{"compound": "La2YScO6", "space_group": "P1", "method": "SevenNet-0 (machine-learned potential)", "V/N [Å^3/atom]": 15.9}
{"compound": "Ga3AlP2Sb2", "space_group": "Cmm2", "method": "DFT (PBEsol)", "V/N [Å^3/atom]": 24.2}
{"compound": "CaMg2N2O8", "space_group": "P-3", "method": "HSE06 hybrid DFT", "V/N [Å^3/atom]": 11.8}
{"compound": "CClF3", "space_group": "Cmc21", "system": "P = 2 GPa", "method": "BLYP+D3(BJ)", "V/N [Å^3/atom]": 13.7}
{"compound": "HgZn3S2Te2", "space_group": "R3m", "method": "DFT-LDA", "V/N [Å^3/atom]": 24.3}
{"compound": "Pt2Mo-type MoNi2", "method": "PET-OMAD-S (machine-learned potential)", "V/N [Å^3/atom]": 11.9}
{"compound": "rutile GeO2", "space_group": "P42/mnm", "system": "+1% uniaxial strain along [001]", "method": "SG4", "V/N [Å^3/atom]": 9.4, "lab value": "unstrained GeO2 (P42/mnm): volume = 9.26 Å³/atom (diffraction)"}
{"compound": "CdSn3Se4", "space_group": "P4/mmm", "method": "DFT-LDA", "V/N [Å^3/atom]": 24.7}
{"compound": "CN", "space_group": "Pnnm", "system": "(010)-plane biaxial strain: -1.5%", "method": "HSE06 hybrid DFT", "V/N [Å^3/atom]": 5.9}
{"compound": "NiPtAl2", "space_group": "Fm-3m", "method": "HSE12s", "V/N [Å^3/atom]": 13.1}
{"compound": "SnGeO4", "space_group": "Cmmm", "method": "DFT (PBEsol)", "V/N [Å^3/atom]": 10.8}
{"compound": "PbF2", "space_group": "P42/mnm", "method": "DFT (PBEsol)", "V/N [Å^3/atom]": 20.2, "lab value": "PbF2 (Fm-3m): volume = 18.02 Å³/atom (diffraction)"}
{"compound": "Ta3CuZn2", "space_group": "P4/mmm", "method": "AM05", "V/N [Å^3/atom]": 15.1}
{"compound": "In2BNP2", "space_group": "Cm", "system": "under uniaxial strain of -0.75% in the [001] direction", "method": "MACE-MPA-0 (machine-learned potential)", "V/N [Å^3/atom]": 17.3}
{"compound": "SrAgPd2Ga", "space_group": "I-4m2", "method": "HSE06 hybrid DFT", "V/N [Å^3/atom]": 21.3}
{"compound": "Na2ScGaS4", "space_group": "I-4", "method": "MS-PBEl", "V/N [Å^3/atom]": 25.9}